{"compound": "tetragonal Cr1 O6 Ra1 Si2", "space_group": "No. 123", "method": "r2SCAN+U", "magnetization M [μB per atom]": 0.00}
{"compound": "orthorhombic Rb2 Se3", "space_group": "No. 36", "method": "r2SCAN+rVV10", "D_calc [g cm⁻³]": 4.10, "energy relative to the most stable decomposition products [meV per atom]": -39, "energy of cohesion [eV atom⁻¹]": 2.92}
{"compound": "orthorhombic B3 H1 Ni1 W3", "space_group": "No. 63", "method": "r2SCAN", "bulk modulus K [GPa]": 318}
{"compound": "cubic Cs2 Hg1 I4", "space_group": "No. 227", "method": "r2SCAN+rVV10", "V/N [A^3/atom]": 53.6, "observed": "Cs2 Hg1 I4 (P21): volume 50.80 Å³/atom (diffraction)"}
{"compound": "tetragonal O2 Si1", "space_group": "No. 122", "method": "r2SCAN", "D_calc [g cm⁻³]": 2.36, "energy relative to the most stable decomposition products [meV per atom]": 26, "energy of cohesion [eV atom⁻¹]": 6.45, "observed": "O2 Si1 (amorphous, fused quartz fiber): density 2.2 g/cm³; O2 Si1 (phase not stated): cohesive energy 1864.9 kJ/mol (standard enthalpy of atomization)"}
{"compound": "Tl2MnPdF6", "space_group": "P4/mmm", "system": "transition: Néel", "method": "PBE force theorem, mean field", "Néel temperature in the mean-field approximation (force theorem) [K]": 732}
{"compound": "orthorhombic Bi1 O6 Pb2 V1", "space_group": "No. 36", "method": "r2SCAN", "D_calc [g cm⁻³]": 7.77, "energy relative to the most stable decomposition products [meV per atom]": 7, "energy of cohesion [eV atom⁻¹]": 4.76}
{"compound": "TaOs", "space_group": "P4/nmm", "method": "PBE", "V/N [A^3/atom]": 16.3}
{"compound": "monoclinic Ba1 Fe3 Mn1 O7", "space_group": "No. 9", "method": "r2SCAN+U", "magnetization M [μB per atom]": 0.00}
{"compound": "defect chalcopyrite HgGa2S4", "space_group": "I-4", "method": "r2SCAN", "D_calc [g cm⁻³]": 4.85, "energy relative to the most stable decomposition products [meV per atom]": -28, "energy of cohesion [eV atom⁻¹]": 3.24, "observed": "density 4.95 g/cm³ (chalcopyrite type)"}
{"compound": "ε-Ag2V4O11", "space_group": "C2/m", "method": "r2SCAN+rVV10", "magnetization M [μB per atom]": 0.00}
{"compound": "monoclinic Ag1 Cs2 S4 Ta1", "space_group": "No. 5", "method": "an optimally tuned hybrid with spin-orbit coupling", "calculated band gap [eV]": 4.22}
{"compound": "monoclinic Ba2 Bi1 O6 Y1", "space_group": "No. 12", "method": "r2SCAN", "D_calc [g cm⁻³]": 7.00, "energy relative to the most stable decomposition products [meV per atom]": -92, "energy of cohesion [eV atom⁻¹]": 5.43}
{"compound": "Cr3Si-type Mo3Al", "method": "r2SCAN", "formation energy per atom [eV atom⁻¹]": -0.26}
{"compound": "tetragonal Ag1 Al5 Se8", "space_group": "No. 111", "method": "r2SCAN", "formation energy per atom [eV atom⁻¹]": -0.92}
{"compound": "tetragonal Re1 Sc1 Sn4", "space_group": "No. 140", "method": "r2SCAN", "V/N [A^3/atom]": 22.2}
{"compound": "monoclinic Cl1 Er1 H2 O2", "space_group": "No. 11", "method": "PBE", "D_calc [g cm⁻³]": 5.43, "energy relative to the most stable decomposition products [meV per atom]": -7}
{"compound": "BaLa2S4", "space_group": "I-42d", "method": "the RPA on the volume (on PBEsol's orbitals)", "V0 (RPA) [A^3/atom]": 24.96}
{"compound": "orthorhombic Ba1 Mg2 P2", "space_group": "No. 62", "method": "HSE06", "calculated direct band gap [eV]": 1.88}
{"compound": "GaAlO3", "space_group": "R-3", "system": "compare: mixture", "method": "BEEF-vdW", "formation energy calculated with the BEEF-vdW functional [eV atom⁻¹]": -2.393, "formation energy uncertainty from the BEEF-vdW ensemble [eV atom⁻¹]": 0.278, "spread of ΔE = E − E(competing-phase mixture) [meV per atom]": 11, "fraction of the ensemble in which it is lower in energy than the mixture of competing phases [%]": 1}
{"compound": "monoclinic O4 Re1 Ru1", "space_group": "No. 13", "method": "PBEsol", "D_calc [g cm⁻³]": 9.54, "D(EF) [per eV per atom]": 0.65}
{"compound": "rhombohedral Ba1 C2 Co1 O6", "space_group": "No. 148", "method": "r2SCAN", "largest local moment [μ_B]": 2.59, "Js [T]": 0.00}
{"compound": "LiVCl3", "space_group": "R3c", "system": "transition: Curie", "method": "r2SCAN+U fit to orders", "paramagnetic Curie temperature θp by total-energy mapping of magnetic orders [K]": 24, "spin-wave bandwidth (total-energy mapping method) [meV]": 8, "spin-wave stiffness D from energy mapping [meV Å²]": 16}
{"compound": "rhombohedral Ir1 Li6 O6 Rb1", "space_group": "No. 166", "method": "r2SCAN", "D_calc [g cm⁻³]": 4.95, "energy relative to the most stable decomposition products [meV per atom]": 4, "energy of cohesion [eV atom⁻¹]": 4.20}